Task: estimate the HSE06@PBE result for tetragonal Cs2F2H2Mg [I4/mmm].
Answer: computed smallest direct gap 4.957 eV

Task: estimate the HSE06@PBE result for monoclinic CGeO4 [P21].
Answer: computed smallest direct gap 5.884 eV

Task: estimate the B3LYP result for rutile (titanium(IV) oxide).
Answer: computed smallest direct gap 3.651 eV
When it is measured, the smallest direct gap is 3.2 eV (rutile).

Task: estimate the GW (G0W0 from PBE) result for beta-anhydrous magnesium chloride (+1.5% biaxial strain parallel to (0001)).
Answer: computed smallest direct gap 7.905 eV
Experiment gives unstrained MgCl2 (R-3m) a band gap of 9.2 eV.

Task: estimate the RPBE result for Ruddlesden-Popper Ba2O4Zr [I4/mmm] (ε_[110] = +1.5%, uniaxial).
Answer: computed smallest direct gap 3.167 eV

Q: What does GW (G0W0 from PBE) give for orthorhombic strontium titanium trioxide [Amm2]?
A: The computed smallest direct gap is 4.038 eV.
Measurements on SrTiO3 (cubic perovskite, Pm-3m) find a smallest direct gap of 3.75 eV (Γ-Γ).

Task: estimate the HSE06@PBE result for GeSi3O8 [Cmmm] (-3% biaxial strain in the (010) plane).
Answer: computed smallest direct gap 6.282 eV

Task: estimate the HSE06@PBE result for trigonal CaLi2MgO8P2 [P-3].
Answer: computed smallest direct gap 7.424 eV

Task: estimate the revPBE result for a 2D slab of Sb2SnTe4 (remark: doubtful).
Answer: computed smallest direct gap 0.823 eV

Q: What does PBEsol give for a sheet of Bi3SbS6?
A: The computed smallest direct gap is 1.147 eV.

Task: estimate the HSE06@PBE result for tetragonal Al2BaO6Zr [P4/mmm].
Answer: computed smallest direct gap 4.032 eV

Task: estimate the SCAN result for InAlAsSb [Pmm2].
Answer: computed smallest direct gap 0.375 eV

Task: estimate the HSE06 result for trigonal AlAs2Ga2P [P3m1].
Answer: computed smallest direct gap 1.614 eV

Q: What does LDA give for chalcopyrite zinc silicon diarsenide ((001) biaxial strain, ε_∥ = -3%, ε_⊥ = 0)?
A: The computed smallest direct gap is 1.225 eV.
Measurements on unstrained ZnSiAs2 (chalcopyrite, I-42d) find a smallest direct gap of 2.12 eV (300 K, A transition, pseudodirect material).

Q: What does LDA give for a 2D slab of SSe3W2?
A: The computed smallest direct gap is 1.715 eV.

Task: estimate the GFN1-xTB (tight binding) result for a 2D slab of Pt3S8Sn.
Answer: computed smallest direct gap 1.663 eV

Q: What does rSCAN give for trigonal MgO6Zn5 [P-3m1]?
A: The computed smallest direct gap is 1.762 eV.

Q: What does PBEsol give for rhombohedral Al2InO6Sc [R3] (-2% biaxial strain parallel to (0001))?
A: The computed smallest direct gap is 3.705 eV.

Task: estimate the PBEsol result for tetragonal lutetium orthotantalate [P-4m2] (at 10 gigapascals).
Answer: computed smallest direct gap 2.612 eV

Task: estimate the PBEsol result for tetragonal Al2GaN3 [I-4m2].
Answer: computed smallest direct gap 3.162 eV
In the lab, Al2GaN3 (alloy, P63mc) shows a band gap of 4.87 eV (film, optical transmittance and reflectance).

Q: What does r2SCAN give for AlN [Fm-3m]?
A: The computed smallest direct gap is 6.624 eV.
In the lab, AlN (F-43m) shows a smallest direct gap of 5.93 eV (film, spectroscopic ellipsometry).

Task: estimate the HSE06@PBE result for tetragonal I2K2Na2O [I4/mmm] (+1.2% biaxial strain parallel to (001)).
Answer: computed smallest direct gap 2.982 eV

Q: What does HSE06 give for hexagonal Al2O5Zn2 [P63/mmc] (at 8 gigapascals)?
A: The computed smallest direct gap is 4.052 eV.

Task: estimate the rev-vdW-DF2 result for trigonal Ca3SiTe [P3m1] (same cell size and shape as Ca3SiSe).
Answer: computed smallest direct gap 0.670 eV